Computed values

Compound & Space group & System & Theory & Atomic volume [Å³ per atom] & measured \\
\hline
Ti2PbCaO6 & P4/mmm & 8 GPa & DFT (PBEsol) & 11.2 & - \\
Mn2RbKO3 & R-3m & 3 GPa & DFT (r2SCAN) & 20.6 & - \\
AgZr2 & I4/mmm & 3 GPa & PET-OMAD-S (machine-learned potential) & 19.9 & AgZr2 (I4/mmm) at ambient pressure: volume 21.08 Å³/atom (diffraction) \\
Al4CuW & Cmme & - & PET-MAD-S 1.6 (machine-learned potential) & 16.1 & - \\
AlAgLi2N2 & Pmn21 & 12 GPa & DFT (PBE) & 9.7 & - \\
Ta3Mn3Sn2 & P-6m2 & - & MACE-MPA-0 (machine-learned potential) & 17.3 & - \\
InCsO2 & P63/mmc & 8 GPa & DFT (PBE) & 16.2 & - \\
Al3Ag & Cmmm & - & PET-OMAD-S (machine-learned potential) & 16.3 & - \\
FeCoPtNi & Pmm2 & +1.6% uniaxial strain along [010] & EAM (force field) & 11.7 & - \\
Cu2GaInSe4 & I-4 & +2.4% biaxial strain in the (001) plane & PET-OMat-S (machine-learned potential) & 24.4 & - \\
Mo3TiCN3 & P3m1 & -0.75% isotropic strain within the (11-20) plane & DFT (r2SCAN) & 10.0 & - \\
ordered SrZr0.5Ti0.5O3 & I4/m & - & rigid-ion Morse (force field) & 13.1 & - \\
ordered Mg0.5Zn0.25Cd0.25O & P-4m2 & uniaxial strain ε = +1% along [110] & DFT (PBEsol) & 12.9 & - \\
AgAu7 & Pmmm & uniaxial strain ε = +0.75% along [001] & PET-MAD-S 1.6 (machine-learned potential) & 17.8 & - \\
body-centered cubic Li & - & - & PET-OMat-S (machine-learned potential) & 20.2 & volume 21.63 Å³/atom (293 K, diffraction) \\
AlBNP & P3m1 & -1% isotropic strain within the (0001) plane & DFT (PBEsol) & 11.2 & - \\